Simulation summary

When rhombohedral silicon carbide (R-3m, no. 166) (uniaxial strain ∥ [11-20]: +0.8%) is calculated with GFN1-xTB (tight binding) (remark: without LO-TO splitting), the maximum zone-center phonon frequency (no LO-TO splitting) is 832 cm-1. In the lab, unstrained SiC (3-layer polytype, F-43m) shows a highest zone-centre phonon of 795 cm⁻¹ (Raman).